Simulation summary

r²SCAN gives ordered Cs3Au2Br0.5Cl0.5 (I4/mmm) a static dielectric constant of 8.
r²SCAN predicts that Al2 Ni1 Ru1 (Cmmm) has a volume of 13 Å³ per atom.
PET-OMat-S (machine-learned potential) gives ordered CdGeAs0.5P1.5 (C2) (uniaxially strained by -1% along [100]) (remark: without LO-TO splitting) a highest zone-center phonon frequency of 360 cm⁻¹.
HSE06 predicts that Mg2Cd3Te5 (R3m) has a calculated band gap of 2.0 eV. In the lab, Cd0.6Mg0.4Te (alloy, F-43m) shows a band gap of 2.35 eV (film, 5 K).
PBEsol gives Hf1 Mo1 (Fd-3m) a volume of 18 Å³ per atom.
sX-LDA gives Ba1 Cu3 O4 (Cmmm) (under uniaxial strain of +4.5% in the [001] direction, other dimensions fixed) (remark: doubtful) a largest spin moment on one atom of 0.779 μB.
PBEsol gives ordered Hg0.5Zn0.5Se (P3m1) a lowest optical phonon at the zone centre (negative if imaginary) of 18.97 cm⁻¹.
PBEsol gives Cr2Sn (I4/mmm) a lowest optical phonon at the zone centre (negative if imaginary) of 172.5 cm⁻¹.
rev-vdW-DF2 gives ordered Sr0.5Ca0.5BiO3 (R3) (biaxially strained by -0.75% in the (10-10) plane) a calculated band gap of 1.8 eV.
HSEsol predicts that Au6 Hg2 Pt3 Zn1 (Cmm2) (biaxially strained by -2% in the (100) plane) has a density of states within about 0.4 eV of the Fermi level of 0.241 states/eV per atom and a mean in-plane stress, positive in tension of -2.443 GPa.
PBEsol predicts that AlInO2 (I4mm) has a volume of 15 Å³ per atom.
PBEsol+D3(BJ) predicts that Cs3Au2Br (P4/mmm) (remark: doubtful: it includes the strain energy of another functional's geometry) has a formation energy of -0.8 eV per atom.
PET-MAD-S 1.6 (machine-learned potential) gives Cu1 Ti3 (I4/mmm) a lowest optical phonon at the zone centre (negative if imaginary) of 137.2 cm⁻¹.
r²SCAN gives CaGeF6 (Fm-3m) (at 4 GPa) a lattice constant a of 7.941 Å, a density of 3.006 g/cm³, a mean distance to the nearest neighbour of 1.833 Å and a mean distance from the Ge site to its 6 nearest neighbours of 1.783 Å. In the lab, CaGeF6 (ordered ReO3 type, Fm-3m) at ambient pressure shows a = 7.96 Å (high-temperature form, at or above 390 K).
MN12-SX predicts that O1 V1 (P4/nmm) has a density of states within about 0.2 eV of the Fermi level of 0.377 states/eV per atom and a mean Fermi velocity of 6.735 10⁵ m/s.
PET-OMat-S+D3(BJ) (machine-learned potential) gives ordered Mg0.5Cd0.5PbP2 (I-4) a lowest optical phonon at the zone centre (negative if imaginary) of 45.49 cm⁻¹.